Calculated properties

PET-OMat-S (machine-learned potential) run on Co3Ni (P-6m2, No. 187) finished: volume = 10.8 Å³/atom
DFT-PBEsol run on ordered Zr0.5Hf0.5S1.75Se0.25 (Cm, No. 8), 2 GPa finished: volume = 21.9 Å³/atom
non-SCC DFTB (tight binding) run on O2Si (I41/amd, No. 141), -1% strain applied along the [100] axis finished: volume = 18.9 Å³/atom [measured: unstrained O2Si (P3221): volume = 12.56 Å³/atom (298 K, diffraction)]
SevenNet-l3i5+D3(BJ) (machine-learned potential) run on C14H10N4 (P-1, No. 2) finished: volume = 9.1 Å³/atom [measured: volume = 9.92 Å³/atom (296 K, diffraction)]